At the GFN1-xTB (tight binding) level, rhombohedral tungsten(IV) sulfide (under 1.5 GPa pressure) shows a lowest zone-center optical phonon frequency (negative if imaginary) of 313.1 1/cm.
At the HSE06@PBE level, hexagonal SiO₂ (silicon(IV) oxide) (P6₂22) (biaxial ε∥ = +0.75%, (10-10) plane) shows a calculated band gap of 7.41 eV. Experiment gives unstrained SiO2 (quartz, P3121) a band gap of 9.0 eV (approximate).
At the DFT (LDA) level, 8H-SiC (P63mc) shows a calculated band gap of 1.72 eV. Experiment gives SiC (P63mc) a band gap of 2.8 eV (8-layer polytype, optical).
According to DFT-PBEsol, orthorhombic Cd₃In (Immm) (ε_[100] = -0.8%, uniaxial) (remark: doubtful) has a ΔE vs. the undeformed cell of 0.639 meV per atom.